Calculated properties

compound  symmetry  system  theory  result  experiment
InN$_{2}$Sc  P4/mmm  -  PW91  calculated direct band gap 0.676 eV  -
CaMg2Sb2  P-3m1  -  PBE  enthalpy of formation -0.72 eV/atom  -
MoNb$_{2}$Si$_{6}$  C222  (001) biaxial strain, ε = -0.75%  MACE-MPA-0 (machine-learned potential)  E$_{strain}$ 1.917 meV per atom; mean in-plane normal stress in the tension-positive convention -2.925 GPa  -
VWMoS6  -  sheet, on the lattice of NbWMoS6  vdW-DF-C09  density of electronic states g(E) within roughly 0.2 eV on either side of the Fermi level 0.380 states/eV per atom  -
NbN  Fm-3m  -  WC  volume per atom 10.6 Å^3/atom  volume = 10.57 Å³/atom (diffraction)
GaH$_{4}$Rb  I-4m2  -  PBEsol  reciprocal of the direction-averaged inverse hole effective mass 0.926 m0  -
Br$_{2}$Cu$_{3}$O$_{4}$Sr$_{2}$  I4/mmm  -  PBEsol  volume per atom 18.0 Å^3/atom  volume = 18.22 Å³/atom (diffraction)
Cu2O3  Pn-3m  -  TPSS  density of electronic states g(E) within roughly 0.2 eV on either side of the Fermi level 0.864 states/eV per atom  -
Ir$_{3}$RuSi$_{8}$  C2/m  -  PBEsol  theoretical density 8.237 g/cc; mean nearest-neighbor separation 2.442 Å; unit cell dimension a 13.31 Å; unit cell dimension b 3.991 Å; c lattice constant 6.955 Å; conventional unit cell angle β 99.91 degrees  -
HfZrTi2O8  C2/m  -2.25% uniaxial strain along [001], other dimensions held  PBE  mean nearest-neighbor separation 1.985 Å; d$_{min}$(Hf–first shell) 2.059 Å; longest Hf–neighbour distance in the first coordination sphere 2.086 Å  -
AlBN2  P3m1  +1.5% biaxial strain in the (0001) plane  PET-MAD-S 1.6 (machine-learned potential)  volume per atom 8.4 Å^3/atom  -
NNbTa  P4/nmm  +0.8% strain applied along the [110] axis  PBEsol  avg. transverse strain ε$_{T}$ -0.221 %  -